Formula  Space group  System  Theory  Remark  Result  experiment
Ga3AsN2  I-4m2  -  HSE06 hybrid DFT  -  N(E) within ~0.2 eV of EF 0.051 states/eV per atom  -
tetragonal BaWO4  -  sheared by +2.4% between the [110] and [001] axes  HSE06+BSE  -  binding energy of the lowest Q = 0 exciton 2.075 eV; excitation energy of the lowest-lying bright excitonic state 4.723 eV; n at 589 nm including e–h interaction 1.914  unstrained BaWO4 (tetragonal, I41/a): refractive index 1.84 (at 1064 nm)
SrAgLiGe2  I-4m2  -  r2SCAN meta-GGA  -  ΔEf -0.5 eV atom⁻¹  -
Zr2VB4  Immm  biaxially strained by +1.2% in the (001) plane  PET-OMAD-S (machine-learned potential)  without LO-TO splitting  highest optical phonon frequency at Γ 900 cm^-1  -
Li2Sn2BrCl5  P1  -  DFT-LDA  doubtful  conduction-band effective mass 1.01 mₑ  -
wurtzite ZnS  -  biaxially strained by +2% in the (10-10) plane  vdW-DF2  -  strain energy per atom 5.682 meV atom⁻¹; mean in-plane stress σ∥ (positive = tensile) 2.156 GPa  -
MgFeO2  P4/mmm  -  r2SCAN meta-GGA  -  mean atomic volume 10 Å3/atom  -
zinc-blende CdSe  -  +1% [110] uniaxial strain  mBEEF  -  mean atomic volume 29 Å3/atom  unstrained CdSe (P63mc): volume 28.05 Å³/atom (diffraction)